First-principles data

[rVV10] Ge3S2Se4 [P3m1, No. 156]: mean atomic volume = 22.6 Å3/atom
[DFT (r2SCAN)] Mg6Ga3Si2Ge [C2, No. 5]: mean atomic volume = 19.3 Å3/atom
[hybrid DFT (HSE06)] PdPtF6 [R-3, No. 148], uniaxial strain ∥ [0001]: +1% (remark: doubtful: it relaxed to a cell whose proportions differ from the given one's by over 8%): mean atomic volume = 14.6 Å3/atom; vs experiment: unstrained PdPtF6 (R-3): volume 13.11 Å³/atom (diffraction)
[PBEsol+D3] Al3NP2 [Imm2, No. 44]: mean atomic volume = 16.4 Å3/atom
[PET-OMat-S (machine-learned potential)] Cu3SbS4 [P-43m, No. 215], uniaxial strain ∥ [111]: +2.4%: mean atomic volume = 20.0 Å3/atom; vs experiment: unstrained Cu3SbS4 (I-42m): volume 19.55 Å³/atom (diffraction)
[hybrid DFT (HSE06)] ordered In0.8Ga0.2As0.8P0.2 [Imm2, No. 44]: mean atomic volume = 26.7 Å3/atom
[DFT (PBEsol)] Nb2SiSb3 [P-4m2, No. 115]: mean atomic volume = 19.8 Å3/atom
[DFT (PBEsol)] Nb2TiSiC4 [P3m1, No. 156], uniaxial strain ∥ [11-20]: +0.8%: mean atomic volume = 12.7 Å3/atom
[DFT (PBEsol)] Hf2GaPb3 [P-4m2, No. 115], pressure: 3 GPa: mean atomic volume = 22.5 Å3/atom
[hybrid DFT (HSE06)] Ni2CuAl [I4/mmm, No. 139], (001)-plane biaxial strain: +0.5%: mean atomic volume = 11.4 Å3/atom
[DFT (r2SCAN)] ordered CsNa0.5Li0.5Te0.25Se0.75 [Fmm2, No. 42], pressure: 6 GPa: mean atomic volume = 27.4 Å3/atom
[DFT (PBEsol)] ordered Cd0.5Zn0.5Se [P-4m2, No. 115]: mean atomic volume = 25.1 Å3/atom
[DFT (r2SCAN)] ordered Ba0.5Sr0.5FeN3 [Fm-3m, No. 225] (remark: doubtful): mean atomic volume = 12.3 Å3/atom
[PET-OMat-S (machine-learned potential)] NiPtBr6 [R-3, No. 148] (remark: not the ground state): mean atomic volume = 25.5 Å3/atom
[MACE-MPA-0 (machine-learned potential)] Hf3WAl2 [P-3m1, No. 164]: mean atomic volume = 18.3 Å3/atom
[HSEsol] TiNb2B4 [Immm, No. 71]: mean atomic volume = 9.9 Å3/atom
[DFT (PBEsol)] Mg3Pt2PdGa3 [P-62m]: mean atomic volume = 16.6 Å3/atom
[DFT (PBEsol)] Cu4SSeTe2 [P3m1], +3% biaxial strain in the (10-10) plane: mean atomic volume = 21.0 Å3/atom
[SevenNet-0 (machine-learned potential)] ZrPb2CGe2 [I-4m2, No. 119] (remark: doubtful: it relaxed to a cell whose proportions differ from the given one's by over 8%): mean atomic volume = 25.6 Å3/atom
[DFT (r2SCAN)] cadmium silicon phosphide [Pna21, No. 33]: mean atomic volume = 21.3 Å3/atom
[optB86b-vdW] platinum diantimonide [Fm-3m, No. 225]: mean atomic volume = 24.0 Å3/atom; vs experiment: PtSb2 (Pa-3): volume 22.28 Å³/atom (diffraction)
[DFT (LDA)] ordered Cs0.5K0.25Rb0.25CaSb [I4mm, No. 107]: mean atomic volume = 38.4 Å3/atom
[DFT (r2SCAN)] TaMoCN [Pmn21, No. 31]: mean atomic volume = 10.4 Å3/atom
[vdW-DF2] Rb2Li2HfSe4 [C222]: mean atomic volume = 31.5 Å3/atom